C6H14Cl2CuN6O4 (P21/c): calculated and measured properties

Volume: measured: 9.93 Å³/atom (293 K, diffraction) | calculated: r²SCAN+rVV10 9.44 Å³/atom